Simulation summary

Within PBEsol, La2AlCd (P4/mmm) (on the lattice of La2InCd) (remark: without LO-TO splitting) is found to have a highest zone-center phonon of 186 cm-1. Hf<sub>2</sub>NiAl<sub>3</sub> intermetallic (R-3m, No. 166) was studied in HSE06 (remark: without LO-TO splitting), where its highest zone-center phonon equals 483 cm-1. Within HSE06, TaSi (tantalum silicide) (Cmcm, No. 63) (remark: without LO-TO splitting) is found to have a highest zone-center phonon of 469 cm-1. Within PET-MAD-S 1.6 (machine-learned potential), KIF<sub>2</sub> (P6<sub>3</sub>/mmc, No. 194) (-1.5% biaxial strain in the (10-10) plane) (remark: without LO-TO splitting) is found to have a highest zone-center phonon of 489 cm-1. Nb<sub>4</sub>Mo<sub>3</sub>Pt intermetallic (Pmmm, No. 47) (+3% biaxial strain in the (001) plane) was studied in PBEsol (remark: without LO-TO splitting), where its highest zone-center phonon equals 247 cm-1. Within PBEsol, Si<sub>3</sub>Ni<sub>2</sub> (Immm, No. 71) (on the lattice of Al3Ni2) (remark: without LO-TO splitting) is found to have a highest zone-center phonon of 275 cm-1. rock-salt PbSe (Fm-3m) was studied in optB88-vdW (remark: without LO-TO splitting), where its highest zone-center phonon equals 44 cm-1. Measurements on PbSe (Fm-3m) find a zone-centre TO phonon of 44 cm⁻¹ (300 K). Ga<sub>4</sub>As<sub>3</sub>Bi (Amm2, No. 38) was studied in r²SCAN (remark: without LO-TO splitting), where its highest zone-center phonon equals 256 cm-1. Within r²SCAN, Cs<sub>2</sub>LiInF<sub>6</sub> (cesium lithium indium fluoride) (P-3m1, No. 164) (+1.5% shear strain between [11-20] and [0001]) (remark: without LO-TO splitting) is found to have a highest zone-center phonon of 520 cm-1. Zr4NiPd (I422) was studied in PBEsol (remark: without LO-TO splitting), where its highest zone-center phonon equals 240 cm-1. BaLa<sub>2</sub>Ru intermetallic (R3m, No. 160) was studied in MACE-MPA-0 (machine-learned potential) (remark: without LO-TO splitting), where its highest zone-center phonon equals 124 cm-1. Ga<sub>2</sub>Al<sub>2</sub>BAs<sub>5</sub> (R3m, No. 160) (+1% biaxial strain in the (10-10) plane) was studied in PET-OMat-S+D3(BJ) (machine-learned potential) (remark: without LO-TO splitting), where its highest zone-center phonon equals 626 cm-1. V<sub>2</sub>Mn<sub>3</sub>Al intermetallic (Cmmm, No. 65) was studied in PET-OMat-S (machine-learned potential) (remark: without LO-TO splitting), where its highest zone-center phonon equals 402 cm-1. Ag<sub>2</sub>HgGeS<sub>2</sub>Te<sub>2</sub> (C2, No. 5) (-4.5% uniaxial strain along [010], other dimensions held) was studied in PBEsol (remark: without LO-TO splitting), where its highest zone-center phonon equals 367 cm-1. NaIn<sub>2</sub>I<sub>3</sub> (sodium indium iodide) (Immm, No. 71) (-4.5% biaxial strain in the (010) plane, other dimensions held) was studied in LDA (remark: without LO-TO splitting), where its highest zone-center phonon equals 192 cm-1. Within r²SCAN, Al5N2Sb3 (Imm2) (remark: without LO-TO splitting) is found to have a highest zone-center phonon of 667 cm-1. TiW<sub>3</sub> intermetallic (P4/mmm, No. 123) was studied in PET-MAD-S 1.6 (machine-learned potential) (remark: without LO-TO splitting), where its highest zone-center phonon equals 281 cm-1. Ba<sub>2</sub>CdIn<sub>2</sub>O<sub>6</sub> (barium cadmium indium oxide) (C2/m, No. 12) was studied in HISS (remark: without LO-TO splitting), where its highest zone-center phonon equals 711 cm-1. LaAg<sub>2</sub>Ga<sub>2</sub> intermetallic (I4/mmm, No. 139) was studied in LDA (remark: without LO-TO splitting), where its highest zone-center phonon equals 235 cm-1. BaAu2SiTe4 (I222) was studied in r²SCAN (remark: without LO-TO splitting), where its highest zone-center phonon equals 350 cm-1. MgIrCuGa intermetallic (F-43m, No. 216) was studied in rVV10+SOC (remark: without LO-TO splitting), where its highest zone-center phonon equals 296 cm-1. Ca2RhNiZn (Imm2) (at 9 GPa) was studied in PBEsol (remark: without LO-TO splitting), where its highest zone-center phonon equals 264 cm-1. Within r²SCAN, Cs<sub>2</sub>RbNi<sub>3</sub>H<sub>9</sub> (cesium rubidium nickel hydride) (R-3m, No. 166) (remark: without LO-TO splitting) is found to have a highest zone-center phonon of 1513 cm-1. Ba2AuAs (Fm-3m) was studied in PBEsol+D3(BJ) (remark: without LO-TO splitting), where its highest zone-center phonon equals 119 cm-1. Within GFN1-xTB (tight binding), B<sub>4</sub>N<sub>3</sub>P (Cm, No. 8) (remark: without LO-TO splitting) is found to have a highest zone-center phonon of 1042 cm-1. 1T-NbTe<sub>2</sub> was studied in vdW-DF2 (remark: without LO-TO splitting), where its highest zone-center phonon equals 223 cm-1. As measured, NbTe2 (monoclinic distorted 1T, C2/m) has a highest zone-centre phonon of 254.1 cm⁻¹ (Raman spectroscopy). Within SevenNet-l3i5 (machine-learned potential), Y6Ge3Se2S (C2/m) (-0.75% biaxial strain in the (001) plane) (remark: without LO-TO splitting) is found to have a highest zone-center phonon of 197 cm-1. Within r²SCAN, Ag<sub>3</sub>VSe<sub>4</sub> (silver vanadium selenide) (P-43m, No. 215) (remark: without LO-TO splitting) is found to have a highest zone-center phonon of 307 cm-1. Li2Tl2STe3 (C2) (+1% biaxial strain in the (001) plane, other dimensions held) was studied in HSE06 (remark: without LO-TO splitting), where its highest zone-center phonon equals 348 cm-1. CrNiSe2 (P-31m) (on the lattice of TiCrSe2) was studied in PET-OMat-S (machine-learned potential) (remark: doubtful: it relaxed to a cell whose proportions differ from the given one's by over 8%; without LO-TO splitting), where its highest zone-center phonon equals 186 cm-1. Within PBEsol, FrGe2F5 (I4/mmm) (remark: without LO-TO splitting) is found to have a highest zone-center phonon of 237 cm-1. Ti<sub>2</sub>CuAl<sub>3</sub> intermetallic (R-3m, No. 166) (+2.25% biaxial strain in the (11-20) plane) was studied in r²SCAN (remark: without LO-TO splitting), where its highest zone-center phonon equals 520 cm-1.